Simulation summary

r2SCAN gives Ba2MgInZn2Ga4 (C222, No. 21) a lowest Γ-point phonon frequency excluding acoustic modes (imaginary reported as negative) of 53.88 cm^-1.

r2SCAN predicts that CoPtF6 (R-3, No. 148) (at 3 GPa) has a lowest Γ-point phonon frequency excluding acoustic modes (imaginary reported as negative) of 168.2 cm^-1.

r2SCAN gives ordered Cd0.75Zn0.25Se (R3m, No. 160) (at 4 GPa) a lowest Γ-point phonon frequency excluding acoustic modes (imaginary reported as negative) of 20.28 cm^-1.

r2SCAN+D3(BJ) predicts that 1T-tantalum disulfide (P-3m1, No. 164) has a lowest Γ-point phonon frequency excluding acoustic modes (imaginary reported as negative) of 224.9 cm^-1.

MACE-MPA-0 (machine-learned potential) gives HfNb3O6 (R-3, No. 148) a lowest Γ-point phonon frequency excluding acoustic modes (imaginary reported as negative) of 91.29 cm^-1.

PBEsol gives BPO4 (F-43m) a lowest Γ-point phonon frequency excluding acoustic modes (imaginary reported as negative) of -175.2 cm^-1, a mean high-frequency relative permittivity of 2.288, a directionally averaged long-wavelength refractive index of 1.513 and an optical birefringence (extraordinary minus ordinary) of 0.000. Experiment gives BPO4 (I-4) a size of the birefringence of 0.0052 (at 1014 nm). Experiment gives BPO4 (quartz type, P3121) a refractive index of 1.642 (at 589 nm). Experiment gives BPO4 (tetragonal I-4) an electronic permittivity of 2.7 (single crystal, in the basal plane, 300 K, FTIR reflectivity).

HSE06 predicts that Pt2AuIn (P4/mmm, No. 123) has a lowest Γ-point phonon frequency excluding acoustic modes (imaginary reported as negative) of 89.35 cm^-1.

PET-OMat-S (machine-learned potential) predicts that MgCdHgSe3 (P3m1, No. 156) has a lowest Γ-point phonon frequency excluding acoustic modes (imaginary reported as negative) of 25.62 cm^-1, a κ_l,avg (300 K) of 2.107 W m-1 K-1, a phonon thermal conductivity κ_ph in the plane normal to c at 300 K of 2.523 W m-1 K-1, a lattice contribution to the c-axis thermal conductivity at 300 K of 1.274 W m-1 K-1 and a directionally averaged lattice thermal conductivity at 300 K without isotope scattering of 2.142 W m-1 K-1.

BEEF-vdW predicts that LiNaMoO4 (I-4, No. 82) has a lowest Γ-point phonon frequency excluding acoustic modes (imaginary reported as negative) of 137.0 cm^-1.

PBEsol predicts that Ti2VSi3 (Amm2, No. 38) (+1.6% biaxial strain in the (100) plane) has a lowest Γ-point phonon frequency excluding acoustic modes (imaginary reported as negative) of 145.2 cm^-1.

SevenNet-l3i5 (machine-learned potential) predicts that LiMgPdSn-type VFeCoSi (on the lattice of VFeCoGa) has a lowest Γ-point phonon frequency excluding acoustic modes (imaginary reported as negative) of 135.6 cm^-1.

r2SCAN predicts that ZnY3N (Pm-3m, No. 221) has a lowest Γ-point phonon frequency excluding acoustic modes (imaginary reported as negative) of 96.11 cm^-1.

PET-OMat-S (machine-learned potential) predicts that Sc2Se3 (scandium(III) selenide) (R-3, No. 148) has a lowest Γ-point phonon frequency excluding acoustic modes (imaginary reported as negative) of 92.00 cm^-1, a κ_l,avg (300 K) of 3.262 W m-1 K-1, a phonon thermal conductivity κ_ph in the plane normal to c at 300 K of 3.609 W m-1 K-1, a lattice contribution to the c-axis thermal conductivity at 300 K of 2.568 W m-1 K-1 and a directionally averaged lattice thermal conductivity at 300 K without isotope scattering of 3.296 W m-1 K-1.

r2SCAN gives TiFe5 (F-43m, No. 216) (at 5 GPa) (remark: doubtful) a lowest Γ-point phonon frequency excluding acoustic modes (imaginary reported as negative) of 158.3 cm^-1.

r2SCAN predicts that ordered MgSe0.5Te0.5 (R3m, No. 160) has a lowest Γ-point phonon frequency excluding acoustic modes (imaginary reported as negative) of 50.13 cm^-1, a κ_l,avg (300 K) of 13.75 W m-1 K-1, a phonon thermal conductivity κ_ph in the plane normal to c at 300 K of 14.83 W m-1 K-1, a lattice contribution to the c-axis thermal conductivity at 300 K of 11.58 W m-1 K-1 and a directionally averaged lattice thermal conductivity at 300 K without isotope scattering of 14.61 W m-1 K-1.

Tersoff (force field) predicts that ZnO (zinc oxide) (F-43m, No. 216) (+2.4% uniaxial strain along [001], other dimensions held) has a lowest Γ-point phonon frequency excluding acoustic modes (imaginary reported as negative) of 606.9 cm^-1.